DFT results

WNbGe4 [P4/mmm, #123], fixed VWGe4 cell by r²SCAN -> ρ_0λ along c 46.66 10⁻¹⁶ Ω m²
Zn2SrSb2 [P-3m1, #164], fixed CaZn2Sb2 cell by r²SCAN (remark: doubtful: the gap is so narrow that the bands may be crossed or inverted) -> calculated energy band gap 0.0 eV [expt.: unstrained Zn2SrSb2 (P-3m1): band gap 0.27 eV (polycrystal, thermal gap from the Seebeck maximum)]
W2Ta [I4/mmm, #139] by LDA -> density of states N(E) averaged over approximately E_F ± 0.2 eV 0.378 states/eV per atom, ⟨v_F⟩ 8.550 10⁵ m/s, G_VRH 134.6 GPa, modulus of elasticity (Hill average) 350.7 GPa, single-crystal elastic constant C11 504.0 GPa, single-crystal elastic constant C12 194.3 GPa
WMoC [I41md] by r²SCAN -> density of states N(E) averaged over approximately E_F ± 0.2 eV 0.370 states/eV per atom, G_VRH 187.7 GPa, modulus of elasticity (Hill average) 469.7 GPa, single-crystal elastic constant C11 677.1 GPa, single-crystal elastic constant C12 116.5 GPa, single-crystal elastic constant C13 181.1 GPa
Li3NaCl4 [Pm-3m, #221] by r²SCAN -> calculated energy band gap 6.9 eV
zirconium(IV) silicate (ZrSiO4) [I41/amd, #141], at a pressure of 20 GPa by PBEsol (remark: without LO-TO splitting) -> maximum zone-center phonon frequency (no LO-TO splitting) 1104 cm^-1 [expt.: ZrSiO4 (zircon, tetragonal, I41/amd) at ambient pressure: highest zone-centre phonon 1008 cm⁻¹ (Raman spectroscopy)]
rock-salt hafnium(III) nitride [Fm-3m, #225] by PBEsol -> incompressibility 292 GPa [expt.: bulk modulus 306 GPa (rock salt)]
half-Heusler PtScSb by GW (G0W0@PBEsol) -> calculated energy band gap 0.8 eV
γ-copper monobromide by GFN1-xTB (tight binding) -> V/N 25 Å³ per atom [expt.: volume 23.03 Å³/atom (diffraction)]
3C-gallium monophosphide, (001) in-plane biaxial strain of +1.2% by PBE0@PBE -> calculated energy band gap 2.7 eV [expt.: GaP (F-43m): band gap 2.3 eV (p-type)]
TiSiC2 [P-4m2], +2% biaxial strain in the (110) plane, other dimensions held by PBEsol -> average nearest-neighbour interatomic distance 1.962 Å, distance from silicon to the closest atom in its first coordination shell 1.935 Å, first-shell Si bond distance (max.) 1.935 Å
AlAg [P63/mmc, #194] by EAM (force field) (remark: doubtful: it relaxed to a cell whose proportions differ from the given one's by over 8%) -> single-crystal elastic constant C44 20.24 GPa, Voigt-Reuss-Hill Poisson ratio ν_VRH 0.369, polycrystalline longitudinal sound velocity 4.690 km/s, transverse sound velocity v_t of the polycrystalline aggregate 2.137 km/s, θ_D from the mean sound velocity 280.0 K